Computed values

Crystal; Symmetry; Case; measured; Functional; Volume [Å³ per atom]
tetragonal indium gallium aluminum arsenide (In2GaAl2As5); I-4m2, no. 119; -; -; optB88-vdW; 26.2
half-Heusler YNiBi; -; (001) biaxial strain, ε = +2%; -; DFT-PBEsol; 22.4
CV2; P-3m1; -; CV2 (Pbcn): volume 10.99 Å³/atom (diffraction); DFT-PBEsol; 10.6
CsFeI3; P63/mmc; no spin; -; DFT-PBEsol; 34.2
tetragonal titanium sulfide (TiS2); P42/mnm, no. 136; -; TiS2 (C2/m): volume 39.12 Å³/atom (diffraction); DFT-r2SCAN; 19.6
tetragonal CsNaTlPO4; I-4, no. 82; -; -; MACE-MPA-0 (machine-learned potential); 18.3
rhombohedral strontium lanthanum titanium oxide (SrLa2TiO6); R-3, no. 148; -; -; DFT-r2SCAN; 14.7
orthorhombic TiNiGeSi; Pmn21, no. 31; -; -; optPBE-vdW; 14.3
tetragonal Ta5Cr4Co intermetallic; P4/mmm, no. 123; -; -; PET-OMat-S (machine-learned potential); 14.7
tetragonal VMoNi8 intermetallic; P4/m, no. 83; uniaxially strained by -0.8% along [100]; -; DFT-r2SCAN; 11.0
rhombohedral lanthanum yttrium oxide (LaYO3); R3, no. 146; -; -; DFT-r2SCAN; 15.9
cubic CdIn3Ir4Rh4Al4; P-43m, no. 215; -; -; DFT-r2SCAN; 15.1
ZrTi3B2; P-1; -1.5% biaxial strain in the (100) plane; -; r²SCAN+D3(BJ)-ATM; 13.5
orthorhombic ScB3N4; Amm2, no. 38; -; -; GFN1-xTB (tight binding); 7.3
triclinic C14H12N2O4; P-1, no. 2; -; volume 9.58 Å³/atom (150 K, diffraction); r²SCAN+D3(BJ); 9.2
tetragonal Sc2TeN; P4/mmm, no. 123; -; -; DFT-r2SCAN; 19.1
tetragonal TiAuZn2 intermetallic; P4/mmm, no. 123; -; -; DFT (LDA); 14.8
tetragonal MoNi9Bi2 intermetallic; P4/mmm, no. 123; -; -; DFT-PBEsol; 12.8
trigonal In2AlN2Sb; P-3m1, no. 164; -; -; PET-OMat-S (machine-learned potential); 15.8
trigonal CoNi4Al5 intermetallic; P3m1, no. 156; at p = 2 GPa; -; DFT-PBEsol; 12.3
Cu2Ga3Sn; Cmmm; -; -; DFT-r2SCAN; 16.7
tetragonal AgAuCdSiSe4; I-4, no. 82; -; -; DFT-HSE06; 25.6
trigonal Ga4Al2As3Bi3; P3m1, no. 156; -; -; WC; 27.2
hexagonal AgCu7 intermetallic; P-6m2, no. 187; at p = 3 GPa; -; GFN1-xTB (tight binding); 15.4
tetragonal cerium copper silicide (CeCu2Si2); I4/mmm, no. 139; at p = 12 GPa; CeCu2Si2 (I4/mmm) at ambient pressure: volume 16.59 Å³/atom (198 K, diffraction); SCAN; 14.6
rhombohedral sodium cadmium chloride (NaCdCl3); R-3, no. 148; -; -; DFT-PBEsol; 24.4
cubic indium telluride (In7Te); Fm-3m, no. 225; -; -; DFT-PBEsol; 26.7
Rb2SnH5F; I4mm; -; -; DFT-PBEsol; 16.9
cubic CdIn7 intermetallic; Fm-3m, no. 225; -; -; DFT-r2SCAN; 25.8
tetragonal copper tin germanide (Cu8SnGe); P422, no. 89; -; -; PET-OMat-S (machine-learned potential); 14.5
hexagonal calcium fluoride (CaF2); P63/mmc, no. 194; at p = 8 GPa; CaF2 (Fm-3m) at ambient pressure: volume 13.50 Å³/atom (100 K, diffraction); SevenNet-0 (machine-learned potential); 11.4
orthorhombic lithium silver iodide (Li3AgI4); Amm2, no. 38; -; -; DFT-HSE06; 33.7